First-principles data

[vdW-DF3-opt2] cubic barium fluoride (space group No. 225): calculated smallest valence-to-conduction band separation at the same k-point = 6.66 eV [experimental value: smallest direct gap = 11.0 eV (far-UV reflectance)]
[HSE06 hybrid DFT] hauerite (manganese disulfide) (remark: in its own antiferromagnetic order): total magnetic moment per atom = 0.00 Bohr magnetons per atom